Computed values

crystal	symmetry	system	experiment	method	theoretical band gap [eV]
Mg3CdZn4O8	Pm	+1.2% biaxial strain in the (001) plane	-	vdW-DF2	1.6
NbCuKN₂	#115	-	-	PW91	0.0
Al₅InP₆	#25	-	-	HSE06@PBE	2.1
LiAgCl2	R-3m	+1.6% uniaxial strain along [1-100], other dimensions held	-	optB88-vdW	2.7
α-silver antimony sulfide	#15	-1.5% uniaxial strain along [001]	unstrained AgSbS2 (miargyrite, C2/c): band gap = 1.7 eV	PBE0@PBE	2.8
WSb	#187	at 10 GPa	-	DFT-PBEsol	0.0
LuCs₃Br₆	#225	at 0.5 GPa	-	PBE0@PBE	6.0
GeSi₂O₆	#5	-	-	GW (G0W0@PBE)	7.6
MnYAs₂	#129	-	-	DFT-PBE	0.0
CuZn5O6	Cm	-	-	DFT-PBE	0.0
C40 vanadium disilicide	#181	-1.6% uniaxial strain along [11-20]	unstrained VSi2 (P6222): band gap = 0 eV (a metal, no gap)	DFT-PBEsol	0.0
Hf₄CuLiS₈	#216	-	-	DFT-PBE	0.0
indium bismuthide	#166	-	-	DFT (LDA)	0.0
Zn₃CdS₃Se	#156	+3% biaxial strain in the (0001) plane	-	DFT-PBEsol	1.3
Cu₃AgAs₄S₄	#6	-	-	PW91	0.0
TiHfGe₂Si₂	#22	-1% uniaxial strain along [100]	-	DFT-PBEsol	0.0
Ti₃HfO₈	#12	+2.25% shear strain between [100] and [010]	-	optB88-vdW	1.9
4H-SiC	P63mc	-1% biaxial strain in the (0001) plane	unstrained SiC (4H polytype, P63mc): band gap = 3.26 eV	GW (G0W0@PBE)	3.0
zirconium titanate	#216	on the lattice of GeTiO4	unstrained ZrTiO4 (alloy, Pbcn): band gap = 3.65 eV (diffuse reflectance at room temperature)	DFT-PBEsol	4.8
NbTaMgO₆	#113	-3.6% biaxial strain in the (001) plane	-	DFT-r2SCAN	3.0
Mg2SnSiN4	C2	at 16 GPa	-	HSE06@PBE	4.0
HfSrP₂	#166	-	-	revPBE	0.0
LiNa₃I₄	#215	-	-	DFT-r2SCAN	4.5
ZnMgO₂	#156	-1% biaxial strain in the (0001) plane	Mg0.5Zn0.5O (alloy): band gap = 4.5 eV (film, metastable solid solution)	HSE06@PBE	3.3